Formula  Space group  Case  Theory  Remark  Result  experimental value
K2BiF6  P-3m1  -  PBEsol  -  shear modulus (Hill average) 10.97 GPa; Young's modulus (Hill average) 28.72 GPa; elastic constant C11 43.87 GPa; elastic constant C12 19.32 GPa; elastic constant C13 17.06 GPa; elastic constant C33 33.11 GPa  -
YCo2GeAs  Fmm2  -  WC  -  density of states within about 0.4 eV of the Fermi level 0.634 states/eV per atom; spin polarisation near the Fermi level 8.55 %; largest spin moment on one atom 0.639 μB  -
Ni4MnGe3  Im-3m  -  r2SCAN  not the ground state; without LO-TO splitting  highest zone-center phonon 261 cm⁻¹  -
CdO  P4<sub>2</sub>/mnm, tetragonal  -  r2SCAN  -  bulk modulus 91 GPa  CdO (monteponite, Fm-3m): bulk modulus 148 GPa (isothermal)
As<sub>3</sub>SSc<sub>3</sub>Y  Amm2, orthorhombic  -  r2SCAN  -  volume 21 Å³ per atom  -
Mg<sub>2</sub>Se<sub>4</sub>Si  Fd-3m, cubic  -  r2SCAN  -  formation energy -0.9 eV per atom  -
Br<sub>3</sub>K<sub>2</sub>Rb  P-3m1, trigonal  -  SevenNet-l3i5+D3(BJ) (machine-learned potential)  -  volume 37 Å³ per atom  -
In3GaAlSb5  R3m  +3% shear strain between [0001] and [1-100]  PBEsol  -  lowest optical phonon at the zone centre (negative if imaginary) 25.91 cm⁻¹  -
Al<sub>2</sub>Ti<sub>2</sub>Zr  P4/mbm, tetragonal  -  vdW-DF2  -  formation energy -0.3 eV per atom  -
Li2O  Fm-3m  +1.5% uniaxial strain along [001]  r2SCAN+D4  -  volume 8 Å³ per atom  unstrained Li2O (Fm-3m): volume 8.26 Å³/atom (diffraction)
ZrIrIn5  P4/mmm  -  PBEsol  without LO-TO splitting  highest zone-center phonon 193 cm⁻¹  -
BO<sub>2</sub>SeY  Cmc2<sub>1</sub>, orthorhombic  -  r2SCAN  doubtful  hole mass (harmonic mean over directions) 0.736 m_e  -
Nb<sub>2</sub>Ta  C2/m, monoclinic  [100] axis strained uniaxially by +0.5%  MACE-MPA-0 (machine-learned potential)  -  volume 18 Å³ per atom  -
BSi2As  I-42d  at 3 GPa  r2SCAN  -  volume 16 Å³ per atom  -
Br<sub>4</sub>Cu<sub>2</sub>LiTl  I222, orthorhombic  -  MS-PBEl  -  hole mass (harmonic mean over directions) 1.882 m_e  -
ZnHg3Te4  P-43m  -  HSE06  -  theoretical smallest direct gap 0.425 eV  -
Mg2MoWSe8  C2  -  r2SCAN  doubtful: it includes the strain energy of another functional's geometry  energy of mixing from MgWSe4 and MgMoSe4 in the C2/c structure -0.061 meV/atom  -
KLiO<sub>4</sub>S  I-4, tetragonal  -  MACE-MPA-0 (machine-learned potential)  -  volume 17 Å³ per atom  KLiO4S (P63): volume 14.12 Å³/atom (diffraction)
Cu<sub>2</sub>Ga<sub>2</sub>SeTe<sub>3</sub>  C2, monoclinic  under biaxial strain of -3.6% in the (001) plane  HSE06  -  theoretical band gap 1.4 eV  -
BeS<sub>2</sub>SeZn<sub>2</sub>  P3m1, trigonal  -  PBEsol on HSE06 bands+SOC  -  electron mobility at 300 K (mean over directions) 438.8 cm²/(V s); electron mobility at 300 K (in the basal plane) 428.3 cm²/(V s); electron mobility at 300 K (along c) 459.8 cm²/(V s); hole mobility at 300 K (mean over directions) 69.14 cm²/(V s); hole mobility at 300 K (in the basal plane) 100.3 cm²/(V s); hole mobility at 300 K (along c) 6.873 cm²/(V s)  -
AlB2-type B<sub>2</sub>Mg  P6/mmm, hexagonal  -  HSE12s  -  theoretical band gap 0.0 eV  band gap 0 eV (a metal, no gap)
AsGa<sub>3</sub>InP<sub>3</sub>  Amm2, orthorhombic  [001] axis strained uniaxially by +0.5%  GFN1-xTB (tight binding)  -  volume 23 Å³ per atom  -
LiO<sub>2</sub>  Immm, orthorhombic  -  HSE06  -  volume 9 Å³ per atom  LiO2 (Fm-3m): volume 8.59 Å³/atom (diffraction)
MgO<sub>4</sub>Zn<sub>3</sub>  Pmmm, orthorhombic  -  r2SCAN  -  density 6.112 g/cm³; mean distance to the nearest neighbour 2.120 Å; lattice constant a 3.016 Å; lattice constant b 4.254 Å; lattice constant c 6.023 Å; mean distance from the Zn site to its 6 nearest neighbours 2.135 Å  -
F<sub>5</sub>HfK  Immm, orthorhombic  -  r2SCAN+D3(BJ)-ATM  doubtful  electron effective mass 2.54 electron masses  -
CrZrCN  R3m  -  PBEsol  not the ground state  formation energy -0.8 eV per atom  -
Al<sub>3</sub>Ni<sub>2</sub>Y  P6/mmm, hexagonal  in the unit cell of YPd<sub>2</sub>Al<sub>3</sub>  MACE-MPA-0 (machine-learned potential)  without LO-TO splitting  highest zone-center phonon 336 cm⁻¹  -
CIn<sub>2</sub>S  I-42d, tetragonal  -  r2SCAN  without LO-TO splitting  highest zone-center phonon 622 cm⁻¹  -
C40 VSi2  P6222  -2.4% uniaxial strain along [11-20]  r2SCAN  -  lattice constant c 6.343 Å; density 4.830 g/cm³; mean distance to the nearest neighbour 2.470 Å; shortest distance from Si to its first shell of neighbours 2.461 Å; longest distance from Si to its first shell of neighbours 2.662 Å; mean transverse strain 0.332 %  unstrained VSi2 (C40, P6222): a = 4.572, c = 6.373 Å; unstrained VSi2 (CrSi2 type, P6222): density 4.71 g/cm³ (X-ray)
AuIn<sub>2</sub>  Fm-3m, cubic  under biaxial strain of +0.5% in the (110) plane  r2SCAN+SOC  -  density of states within about 0.2 eV of the Fermi level 0.328 states/eV per atom; mean Fermi velocity 11.49 10⁵ m/s; energy relative to the unstrained cell 0.100 meV/atom; mean in-plane stress, positive in tension 0.347 GPa  -
CaAgO2  P4/mmm  -  PBEsol  -  formation energy -1.5 eV per atom  -
Al<sub>4</sub>Cu<sub>3</sub>Ru  P4/mmm, tetragonal  -  PBEsol  -  lowest optical phonon at the zone centre (negative if imaginary) 98.65 cm⁻¹  -